Calculations on CoCuSn8 [#21] with MACE-MPA-0 (machine-learned potential) yield a B0 of 56 GPa.
With DFT-PBEsol, we obtain for OsRuAl4 [#12] (remark: without LO-TO splitting) an ω_max(Γ) of 460 cm^-1.
Calculations on TiNb [#65] ((010) plane strained biaxially by +2%) with DFT-PBEsol yield a mean atomic volume of 17.3 A^3/atom.
With PET-MAD-S 1.6 (machine-learned potential), we obtain for Cd2ZnTe3 [Imm2] (-1% biaxial strain in the (010) plane) a mean atomic volume of 32.4 A^3/atom.
Calculations on MgV4O8 [#216] with DFT-PBE yield a ΔEf of -2.31 eV/atom.
Calculations on NaScF4 (sodium scandium tetrafluoride) [#166] with DFT-PBE (remark: doubtful) yield a hole effective mass (harmonic mean over directions) of 2.694 m_e.
With DFT-PBE, we obtain for Ni6GaSn [#187] (+3.6% biaxial strain parallel to (0001), zero out-of-plane strain) an average distance from each atom to its closest neighbor of 2.578 Å, a smallest first-neighbour distance of nickel of 2.544 Å and a longest Ni bond length in the first coordination shell of 2.857 Å.
Calculations on Sc3AlN4 [R-3m] (+1.5% biaxial strain in the (10-10) plane, other dimensions held) with DFT-PBEsol yield an average distance from each atom to its closest neighbor of 2.183 Å, a smallest first-neighbour distance of aluminum of 2.113 Å and a longest Al bond length in the first coordination shell of 2.146 Å.
With DFT-PBEsol, we obtain for MgZnO2 [R3m] a calculated energy band gap of 1.60 eV. Experimentally, Mg0.5Zn0.5O (alloy) has a band gap of 4.5 eV (film, metastable solid solution).
With DFT-PBE, we obtain for delta-tungsten mononitride (uniaxial [1-100] strain of +3.6%) a mean atomic volume of 10.6 A^3/atom. As measured, unstrained WN (P-6m2) has a volume of 10.23 Å³/atom (diffraction).
Calculations on fluorite titanium dioxide with DFT-PBE yield a CBM effective mass of 0.75 m_e. In the lab, TiO2 (anatase, I41/amd) shows an electron mass of 1 m_e (approximate).
With PET-OMAD-S (machine-learned potential), we obtain for SnSi4C5 [Imm2] (-4.5% biaxial strain in the (001) plane) a mean atomic volume of 10.7 A^3/atom.
With PBE+D3(BJ), we obtain for CuInI4 [#164] ((0001) plane strained biaxially by -1.2%) a length of lattice vector a of 4.041 Å, a lattice parameter c of 26.46 Å, a ρ_calc of 6.088 g/cm³, an average distance from each atom to its closest neighbor of 2.923 Å, a smallest first-neighbour distance of copper of 2.792 Å and a longest Cu bond length in the first coordination shell of 2.794 Å.
Calculations on Cu6InBi [Pmm2] with DFT-PBE yield a mean atomic volume of 15.5 A^3/atom.
With PBE+D3(BJ), we obtain for HfSnS4 [P3m1] (-2% biaxial strain in the (0001) plane) a mean atomic volume of 21.6 A^3/atom.
With GW (G0W0@PBE), we obtain for WMoTe4 [#8] (P = 2 GPa) a calculated minimum vertical band gap of 1.167 eV.